Computed values

| crystal | symmetry | system | observed | functional | remark | result |
|---|---|---|---|---|---|---|
| AgAuTeY2 | P-6m2, #187 | under an applied pressure of 6 GPa | - | MACE-MPA-0 (machine-learned potential) | - | lowest optical phonon at the zone centre (negative if imaginary) 45.67 cm⁻¹ |
| Br6PbPd | R-3m, #166 | - | - | TASK | doubtful | mean electron effective mass 0.27 m_e |
| CdI2-type VI2 | P-3m1 | -3% uniaxial strain along [1-100] | - | r2SCAN+D3(BJ) | - | volume 31.8 Å³/atom |
| ZrSSe | Pnma | - | - | r2SCAN meta-GGA | - | bulk modulus 78 GPa |
| Al7BZr4 | P-6m2, #187 | - | - | r2SCAN meta-GGA | - | density of states within about 0.4 eV of the Fermi level 0.326 states/eV per atom; highest zone-centre vibration of the computed cell 483.7 cm⁻¹ |
| GaRuY | P-6m2, #187 | - | - | BEEF-vdW | - | volume 19.8 Å³/atom |
| Ba2OsBiO6 | R-3 | - | - | r2SCAN+D3(BJ) | not the ground state | largest spin moment on one atom 1.624 μB |
| AlMoZn2 | P4/mmm, #123 | +3% [100]/[001] shear strain | - | HSE06 hybrid DFT | - | density of states within about 0.2 eV of the Fermi level 0.411 states/eV per atom; mean Fermi velocity 4.913 10⁵ m/s; energy relative to the unstrained cell 4.219 meV/atom; shear stress 3.197 GPa |
| Y2CS | P63/mmc | - | - | DFT-LDA | - | calculated band gap 0.00 eV |
| LuNbSi | P4/nmm, #129 | - | - | r2SCAN meta-GGA | - | formation energy -0.69 eV/atom |
| Au2HgS3SnTe | Cm, #8 | - | - | DFT (PBEsol) | - | formation energy -0.10 eV/atom |
| CoGe2Hf | P4/nmm, #129 | (110) plane strained biaxially by +3% | - | DFT (PBEsol) | - | density of states within about 0.2 eV of the Fermi level 0.546 states/eV per atom; energy relative to the unstrained cell 24.78 meV/atom; mean in-plane stress, positive in tension 8.118 GPa |
| MgO2ZnZr6 | Fm-3m, #225 | - | - | MACE-MPA-0 (machine-learned potential) | - | volume 17.9 Å³/atom |
| GeLi2S4Sn | I-42m, #121 | - | - | OFR2 | doubtful | mean electron effective mass 0.30 m_e |
| hexagonal Fe3Sn | - | +5.4% [11-20]/[0001] shear strain | unstrained Fe3Sn (P63/mmc): saturation moment per atom = 1.7 μB (single crystal, 2 K, SQUID magnetometry) | r2SCAN meta-GGA | - | net magnetic moment 2.00 μB/atom |
| Bi2CuO4 | P4/ncc | - | band gap = 1.7 eV | HISS | not the ground state | calculated band gap 3.38 eV |
| CN3RuTi3 | R3m, #160 | fixed Ti3NbCN3 cell | - | DFT (PBEsol) | - | mean distance to the nearest neighbour 2.052 Å; mean distance from the Ru site to its 6 nearest neighbours 2.209 Å |
| S5SeSn2Zr | P3m1, #156 | (0001) plane strained biaxially by +1.6% | - | r2SCAN+D3(BJ) | - | lattice constant a 3.750 Å; lattice constant c 17.68 Å; density 4.380 g/cm³; mean distance to the nearest neighbour 2.601 Å; shortest distance from Se to its first shell of neighbours 2.686 Å; longest distance from Se to its first shell of neighbours 2.686 Å |
| As4Li6LuY | C2/m, #12 | (100) plane strained biaxially by +1% | - | PET-OMat-S (machine-learned potential) | - | energy relative to the unstrained cell 1.508 meV/atom; mean in-plane stress, positive in tension 1.369 GPa |
| Ag2CaGe2 | I4/mmm, #139 | fixed CaNi2Ge2 cell | - | DFT (PBEsol) | - | density of states within about 0.2 eV of the Fermi level 0.239 states/eV per atom; Drude plasma energy (mean over directions) 6.065 eV; Drude plasma energy (in the basal plane) 5.680 eV; Drude plasma energy (along c) 6.770 eV; resistivity times mean free path, ρλ (mean over directions) 13.45 10⁻¹⁶ Ω m²; resistivity times mean free path, ρλ (in the basal plane) 15.28 10⁻¹⁶ Ω m² |
| AgGaSe2O8 | C2/m | - | - | r2SCAN meta-GGA | - | volume 13.3 Å³/atom |
| boron nitride | Fmm2, #42 | (010) plane strained biaxially by +2% | BN (hexagonal (layered), P63/mmc): smallest direct gap = 6.42 eV (film, 300 K, photocurrent excitation spectroscopy) | DD-PBE0 | - | calculated smallest direct gap 6.387 eV |
| GeSi6C | P3m1 | +0.5% biaxial strain in the (0001) plane | - | GFN1-xTB (tight binding) | without LO-TO splitting | highest zone-center phonon frequency 502 cm-1 |
| Mo3Nb2PtTa2 | Pmmm, #47 | - | - | DFT (PBEsol) | - | density of states within about 0.4 eV of the Fermi level 0.670 states/eV per atom; shear modulus (Hill average) 93.96 GPa; Young's modulus (Hill average) 249.8 GPa; highest zone-centre vibration of the computed cell 246.8 cm⁻¹; energy of mixing from Nb4Mo3Pt and Ta4Mo3Pt in the Pmmm structure 0.234 meV/atom; Poisson's ratio (Hill average) 0.329 |
| Ge2SiSn | R3m, #160 | - | - | GAM | - | density of states within about 0.2 eV of the Fermi level 0.047 states/eV per atom |
| D022 niobium trialuminide | - | uniaxial ε_[100] = -1.5%, ε⊥ = 0 | - | PET-OMat-S (machine-learned potential) | without LO-TO splitting | highest zone-center phonon frequency 362 cm-1 |
| Ba2Pb2RhRu | P-4m2, #115 | - | - | BEEF-vdW | without LO-TO splitting | highest zone-center phonon frequency 148 cm-1 |
| HP-bismuth sesquioxide | - | (10-10) plane strained biaxially by +1.6% | unstrained Bi2O3 (P-421c): volume = 16.88 Å³/atom (diffraction) | r2SCANh+SOC | - | volume 16.6 Å³/atom |
| Al3AuRu2 | P4/mmm, #123 | fixed Ru2CuAl3 cell | - | r2SCAN meta-GGA | - | resistivity from phonons at 300 K (in the basal plane) 4.732 μΩ cm; resistivity from phonons at 300 K (along c) 6.714 μΩ cm; electrons' mean free path at 300 K 32.13 nm |
| Ca2Cu2SbAs | P-6m2 | - | - | PET-OMAD-S (machine-learned potential) | - | shear modulus (Hill average) 38.95 GPa; Young's modulus (Hill average) 96.06 GPa; elastic constant C11 152.5 GPa; elastic constant C12 47.91 GPa; elastic constant C13 31.34 GPa; elastic constant C33 65.48 GPa |
| RuPt3 | I4/mmm | on the lattice of RuIr3 | - | r2SCAN+D3(BJ)-ATM | - | density of states within about 0.2 eV of the Fermi level 1.135 states/eV per atom; mean Fermi velocity 4.123 10⁵ m/s |
| CrPb2 | P6_222, #180 | - | - | r2SCAN meta-GGA | not the ground state; without LO-TO splitting | highest zone-center phonon frequency 97 cm-1 |